Pt2GaAl intermetallic [P21]
functional: r2SCAN+rVV10
bulk modulus: 207 GPa

W4GeSi5 [Pmma]
functional: r2SCAN meta-GGA
bulk modulus: 236 GPa

Ba4Zr4O11 [P4/mmm]
functional: r2SCAN meta-GGA
bulk modulus: 151 GPa

thallium strontium oxide (TlSr4O5) [I4/m]
functional: r2SCAN meta-GGA
bulk modulus: 92 GPa

beryllium sulfide (BeS) [Cc]
functional: r2SCAN meta-GGA
bulk modulus: 83 GPa
experiment: BeS (F-43m): bulk modulus = 105 GPa

magnesium zinc sulfide (MgZn4S5) [P3m1]
functional: r2SCAN meta-GGA
bulk modulus: 74 GPa

Rh2Ti3Cl18 [I4122]
functional: r2SCAN+U
bulk modulus: 16 GPa

barium scandium iron antimonide (BaSc4Fe2Sb2) [P4/mmm]
functional: r2SCAN meta-GGA
bulk modulus: 48 GPa

V3Ni9Cu2Zn2 [P21/m]
functional: r2SCAN meta-GGA
bulk modulus: 202 GPa

CdPbTeO6 [P312]
functional: r2SCAN meta-GGA
bulk modulus: 115 GPa

indium aluminum nitride (In2AlN3) [Cmc21]
functional: r2SCAN meta-GGA
bulk modulus: 162 GPa

zinc titanium molybdenum oxide (Zn4TiMo3O12) [Cm]
functional: r2SCAN meta-GGA
bulk modulus: 180 GPa

WTa2CsTe2S4 [Amm2]
functional: r2SCAN meta-GGA
bulk modulus: 33 GPa

potassium calcium antimonide (KCa11Sb6) [P4/nmm]
functional: r2SCAN+rVV10
bulk modulus: 34 GPa

Ta5Re2Pt2 intermetallic [I4/mmm]
functional: r2SCAN meta-GGA
bulk modulus: 262 GPa

Ti4MgC3N2 [C2/m]
functional: r2SCAN meta-GGA
bulk modulus: 243 GPa